Task: estimate the hybrid DFT (HSE06) result for Zr₅Nb₃ (P4/mmm, no. 123) (remark: doubtful: it includes the strain energy of another functional's geometry).
Answer: formation energy from the elements 0.2 eV per atom

Q: What does DFT (r2SCAN) give for CsKAg₂O₄ (C2, no. 5)?
A: The shortest Ag–X distance (X in the first shell) is 1.993 Å and the longest center-to-vertex distance in the Ag coordination polyhedron is 2.014 Å.

Q: What does AM05 give for Ta₅W₃ (Cmmm, no. 65)?
A: The cell volume per atom is 17 Å3/atom.

Q: What does DFT (r2SCAN) give for zinc blende AlAs (F4̄3m, no. 216)?
A: The formation energy from the elements is -0.6 eV per atom.
Measurements on it find a formation enthalpy of -27.8 kcal/mol (298 K).

Q: What does DFT-PBEsol give for TiNbGaC (P6₃mc, no. 186)?
A: The DOS within ~0.2 eV of E_F is 0.294 states/eV per atom, the G_VRH is 113.4 GPa, the VRH-averaged elastic modulus E is 279.6 GPa, the single-crystal elastic constant C11 is 324.0 GPa, the single-crystal elastic constant C12 is 106.9 GPa and the single-crystal elastic constant C13 is 106.8 GPa.

Q: What does r2SCAN+D3(BJ)+SOC give for 2H-VTe₂?
A: The net magnetization is 0.3 μB/atom.

Task: estimate the DFT (r2SCAN) result for tetragonal LaVO4 (I41/amd) (at 3 GPa).
Answer: lowest optical-branch frequency at the BZ center (negative for an imaginary mode) 56.66 cm^-1, average ε_∞ 3.965, n_∞ (orientational average) 1.991 and birefringence Δn (n_e − n_o) 0.198

Task: estimate the r2SCAN-L result for La₂Ni₃Si (P6̄m2, no. 187).
Answer: cell volume per atom 20 Å3/atom

Task: estimate the DFT-PBEsol result for TaAgCo₄ (F4̄3m, no. 216).
Answer: DOS within ~0.2 eV of E_F 1.398 states/eV per atom, spin polarisation in the vicinity of the Fermi level -55.65 %, G_VRH 101.1 GPa, VRH-averaged elastic modulus E 263.5 GPa, single-crystal elastic constant C11 345.3 GPa and single-crystal elastic constant C12 162.1 GPa

Task: estimate the WC result for Hf₂SnSiO₈ (I4̄m2, no. 119).
Answer: electron band mass 0.55 m_e

Q: What does DFT-PBEsol give for Mg₂KInS₄ (I4̄2m, no. 121)?
A: The single-crystal elastic constant C33 is 24.33 GPa, the single-crystal elastic constant C44 is 16.56 GPa, the Voigt-Reuss-Hill Poisson ratio ν_VRH is 0.344, the longitudinal wave velocity of the polycrystalline aggregate is 4.217 km s⁻¹, the v_t (polycrystal) is 2.059 km s⁻¹ and the Debye temperature derived from elastic moduli is 236.8 K.

Q: What does DFT-PBEsol give for TaTiC (Pmmn)?
A: The lowest optical-branch frequency at the BZ center (negative for an imaginary mode) is 108.7 cm^-1.

Task: estimate the DFT-PBEsol result for Y2PtAg (Fm-3m).
Answer: cell volume per atom 22 Å3/atom

Q: What does PET-MAD-S 1.6 (machine-learned potential) give for BaHf₂As₂ (I4/mmm, no. 139)?
A: The single-crystal elastic constant C44 is 26.81 GPa, the Voigt-Reuss-Hill Poisson ratio ν_VRH is 0.302, the longitudinal wave velocity of the polycrystalline aggregate is 3.409 km s⁻¹, the v_t (polycrystal) is 1.815 km s⁻¹ and the Debye temperature derived from elastic moduli is 205.0 K.

Task: estimate the SG4 result for CaMgRh₂N₂ (P4/mmm, no. 123).
Answer: formation energy from the elements -0.4 eV per atom

Task: estimate the r2SCAN+SOC result for WGe₅C₆ (C222, no. 21) (at 6 gigapascals).
Answer: cell volume per atom 12 Å3/atom

Task: estimate the HSE12 result for Cs₂SrPbBi₂ (P4̄m2, no. 115).
Answer: DOS within ~0.2 eV of E_F 0.197 states/eV per atom, G_VRH 4.55 GPa, VRH-averaged elastic modulus E 12.42 GPa, single-crystal elastic constant C11 23.66 GPa, single-crystal elastic constant C12 11.07 GPa and single-crystal elastic constant C13 12.09 GPa

Q: What does DFT-PBEsol give for Y₃IrZn₂ (P4/mmm, no. 123)?
A: The formation energy from the elements is -0.5 eV per atom.

Q: What does DFT (LDA) give for TaMo2N (C2/m) (on the lattice of TaV2N)?
A: The DOS within ~0.2 eV of E_F is 0.514 states/eV per atom and the average Fermi velocity is 5.467 10⁵ m/s.

Q: What does DFT (r2SCAN) give for CsCl-type MoAl?
A: The crystallographic density D_x is 6.782 g/cc, the nearest-neighbor distance averaged over all atoms is 2.694 Å, the a-axis lattice constant is 3.111 Å and the average nearest-neighbor distance at the 8-coordinate Al site is 2.694 Å.

Q: What does LDA (VWN) give for GaS (R3̄m, no. 166) (shear strain of +3.38% between the [11̄00] and [0001] directions)?
A: The theoretical min. direct gap is 1.344 eV.
Experimentally, GaS (3-layer polytype, R-3m) has a band gap of 2.55 eV (film, room-temperature photoluminescence).

Task: estimate the hybrid DFT (HSE06) result for TiCu₇ (Fm3̄m, no. 225).
Answer: DOS within ~0.2 eV of E_F 0.507 states/eV per atom, spin polarisation in the vicinity of the Fermi level 25.66 % and largest local magnetic moment (spin contribution) 1.370 μ_B

Task: estimate the DFT (r2SCAN) result for NbWVC3 (Amm2).
Answer: DOS within ~0.2 eV of E_F 0.656 states/eV per atom, directionally averaged bare plasma frequency 3.886 eV and direction-averaged resistivity scaling figure of merit (ρ_0λ) 10.55 10⁻¹⁶ Ω m²

Task: estimate the r2SCAN0 result for NaY₂AgSe₄ (P2/m, no. 10) (under uniaxial strain of -3% in the [010] direction).
Answer: cell volume per atom 24 Å3/atom

Q: What does DFT-PBEsol give for Mg₂CuSn (F4̄3m, no. 216)?
A: The formation energy from the elements is 0.0 eV per atom.

Task: estimate the DFT-PBEsol result for SnGe (Pmma) (at 4 GPa).
Answer: DOS within ~0.2 eV of E_F 0.075 states/eV per atom

Q: What does hybrid DFT (HSE06) give for YRu₂P₂ (I4/mmm, no. 139)?
A: The lowest optical-branch frequency at the BZ center (negative for an imaginary mode) is 108.2 cm^-1.

Q: What does DFT-PBEsol give for VB₂ (R3̄m, no. 166) (under uniaxial strain of +0.8% in the [0001] direction)?
A: The lowest optical-branch frequency at the BZ center (negative for an imaginary mode) is 283.6 cm^-1.

Task: estimate the HISS result for NbRuNiAl (F4̄3m, no. 216).
Answer: cell volume per atom 14 Å3/atom

Q: What does DFT-PBEsol give for BaNiO₃ (P6₃mc, no. 186) (under uniaxial strain of +1.6% in the [11̄00] direction)?
A: The cell volume per atom is 13 Å3/atom.
When unstrained BaNiO3 (P63mc) is measured, the volume is 13.20 Å³/atom (diffraction).

Q: What does SCAN+rVV10 give for ordered MgSe₀.₂₅Te₀.₇₅ (Pmn2₁, no. 31)?
A: The formation energy from the elements is -1.1 eV per atom.

Task: estimate the MACE-MPA-0 (machine-learned potential) result for Ti2Se3 (R-3c) (+1% biaxial strain in the (0001) plane).
Answer: lowest optical-branch frequency at the BZ center (negative for an imaginary mode) 56.69 cm^-1